crystal & space group & case & experiment & theory & remark & result \\
\hline
Sc4SeS2 & R-3m & - & - & DFT-r2SCAN & - & lattice constant a 3.669 Å; c lattice constant 35.84 Å; volumetric mass density 3.851 g/cm3; mean distance to the closest neighbouring atom 2.592 Å \\
ZnSnO3 & I4/mcm & - & - & GAM & - & ΔH_f -1.08 eV/atom \\
TaAg4 & C2/m & - & - & DFT-r2SCAN & - & density of states within about 0.4 eV of the Fermi energy 0.696 states/eV per atom \\
In2GaP2As & Immm & - & - & DFT-PBEsol & without LO-TO splitting & top zone-centre optical mode 252 cm⁻¹ \\
chalcopyrite CdSnAs2 & I-42d & -1.5% biaxial strain in the (001) plane & unstrained CdSnAs2 (I-42d): band gap = 0.26 eV & AM05 & - & calculated electronic band gap 0.00 eV \\
tetragonal PdIrSi2 & P4mm & - & - & DFT (LDA) & - & density of states within about 0.2 eV of the Fermi energy 0.357 states/eV per atom; mean Fermi velocity ⟨v_F⟩ 5.375 10⁵ m/s \\
YbIn2O4 & C2/m & +1.5% shear strain between [0001] and [1-100] & - & DFT-PBEsol & doubtful: it relaxed to a cell whose proportions differ from the given one's by over 8% & m_e* 0.20 m₀ \\
monoclinic W4S3Se5 & Pm & (001) in-plane biaxial strain of -1.6% & - & r2SCAN+D3(BJ) & - & longest Se bond length in the first coordination shell 2.521 Å; lattice strain perpendicular to the (001) planes 0.670 % \\
Ba3CaRu2Se9 & P-3m1 & - & - & DFT-HSE06 & doubtful: it includes the strain energy of another functional's geometry & ΔH_f -1.00 eV/atom \\
monoclinic Cs2HfF4Cl2 & C2/m & - & - & DFT-HSE06 & - & calculated electronic band gap 6.94 eV \\
rhombohedral Ni4GaGe3 & R3 & - & - & DFT-PBEsol & - & V/N 12.5 A^3/atom \\
tetragonal Cd2OTe & I-42d & (100) in-plane biaxial strain of +0.75% & - & PET-OMAD-S (machine-learned potential) & - & elastic strain energy 0.231 meV per atom; mean in-plane stress (negative in compression) 0.242 GPa \\
rhombohedral Cu2MoCl6 & R-3 & (0001) in-plane biaxial strain of -1.5% & - & DFT (LDA) & - & net magnetic moment μ 0.22 μB per atom \\
orthorhombic TaMoN2 & Pmm2 & Pmm2 ordered phase, 50% dissimilar pairs & - & DFT-HSE06 & - & density of states within about 0.4 eV of the Fermi energy 0.314 states/eV per atom \\
L10 NbIr & - & (100) in-plane biaxial strain of -0.8% & - & vdW-DF3-opt2 & - & density of states within about 0.2 eV of the Fermi energy 0.796 states/eV per atom; mean Fermi velocity ⟨v_F⟩ 6.319 10⁵ m/s; elastic strain energy 3.520 meV per atom; mean in-plane stress (negative in compression) -4.288 GPa \\
BaZrPbO5 & C2/c & - & - & DFT-HSE06 & - & calculated smallest valence-to-conduction band gap at the same k-point 2.788 eV \\
Ba4Au2SbP & P2/m & on the lattice of Ba4Au2AsP & - & PBE0-1/3 & doubtful & calculated smallest valence-to-conduction band gap at the same k-point 1.525 eV \\
FeNi3 & I4/mmm & - & Fe0.25Ni0.75 (Pm-3m): saturation moment per atom = 1.22 μB (single crystal, 300 K, atomically ordered, volume magnetization) & r2SCAN+rVV10 & - & net magnetic moment μ 1.27 μB per atom \\
tetragonal MgCd2Hg2Te5 & I-4m2 & +1% [001] uniaxial strain & - & DFT-HSE06 & - & V/N 35.1 A^3/atom \\
Zr6CuZn & Pm-3 & - & - & DFT-r2SCAN & - & volumetric mass density 6.898 g/cm3; mean distance to the closest neighbouring atom 2.796 Å; lattice constant a 5.460 Å; mean distance d_avg of the 12 nearest atoms from the Cu site 3.048 Å \\
Ni3CoSn3 & Cm & - & - & DFT-r2SCAN & - & density of states within about 0.2 eV of the Fermi energy 0.551 states/eV per atom; spin polarisation of the electronic states near the Fermi level -14.66 %; maximum local spin moment 1.695 Bohr magnetons \\
hexagonal RbKNaSb & P-6m2 & - & - & revTPSS & - & harmonic mean of the directional hole effective masses 0.718 m₀ \\
CdHg3S4 & R3m & +2.4% uniaxial strain along [11-20] & - & DFT-r2SCAN & - & V/N 26.1 A^3/atom \\
orthorhombic Ti3TaNb2GeSi2 & Amm2 & - & - & DFT-PBEsol & - & V/N 15.7 A^3/atom \\